DFT results

AM05 run on ThAu2 in P6/mmm, at 3 GPa finished: electronic DOS in a window of about ±0.2 eV centered on the Fermi energy = 0.585 states/eV per atom, average Fermi velocity = 5.091 10⁵ m/s
rSCAN run on ZrSe2, sheet finished: ionisation energy = 6.67 eV
PBE0@PBE run on zircon (ZrSiO4), ε_[001] = +0.75%, uniaxial finished: calculated band-gap energy = 7.63 eV; vs lab value: unstrained ZrSiO4 (I41/amd): band gap 7.1 eV (estimate from synchrotron-excited luminescence spectra)
HSE03 run on hexagonal GeSiO4 in P63mc finished: calculated lowest direct band-gap energy E_dir = 5.744 eV
GFN1-xTB (tight binding) run on HfTi3O8 in Immm, +1% uniaxial strain along [010] finished: strain energy per atom = 0.714 meV per atom, uniaxial normal stress (compression negative) = 2.353 GPa
PBEsol run on W in Im-3m (remark: doubtful) finished: shear sound speed (polycrystalline) = 2.836 km s⁻¹, θ_D^el = 376.2 K; vs lab value: transverse speed of sound 2840 m/s, or 2.84 km/s (bcc), Debye temperature 310 K (bcc, mean value)
LDA run on tetragonal SrTiO3, (001) biaxial strain, ε = -2% finished: calculated band-gap energy = 2.08 eV; vs lab value: unstrained SrTiO3 (I4/mcm): band gap 3.2 eV (single crystal, 4.2 K, spectroscopic ellipsometry)
PBEsol run on KSnO3 in P4mm, +3.6% shear strain between [100] and [001] finished: electronic DOS in a window of about ±0.2 eV centered on the Fermi energy = 0.959 states/eV per atom, strain energy per atom = 1.468 meV per atom, τ = 0.792 GPa
PBE+D3(BJ) run on rhombohedral AgCu7O4 in R-3m (remark: doubtful: it includes the strain energy of another functional's geometry) finished: E_form = -0.23 eV atom⁻¹
PBE+D3(BJ) run on monoclinic InGaAlP3 in Cm, ε_[010] = -1%, uniaxial (remark: doubtful) finished: m_e* = 0.35 m_0
r2SCAN+D3(BJ) run on alpha-BeCl2, (001) biaxial strain, ε = +2.4% finished: calculated lowest direct band-gap energy E_dir = 7.510 eV
LAK run on rhombohedral MgZnSe2 in R-3m finished: volume per atom = 20.2 Å3/atom
PBEsol run on BaPd2Sb2 in P4/mmm, -1% biaxial strain in the (001) plane finished: perpendicular strain ε_⊥ along the (001) normal = 0.993 %
PBEsol run on hexagonal MoSiC2 in P63mc finished: E_form = 0.28 eV atom⁻¹
HSE06@PBE run on B4N3P in Cm, +1.5% biaxial strain in the (001) plane, other dimensions held finished: calculated lowest direct band-gap energy E_dir = 3.067 eV
LDA run on TiReS3Se in P3m1, on the lattice of WReS3Se finished: magnetic moment = 0.05 Bohr magnetons per atom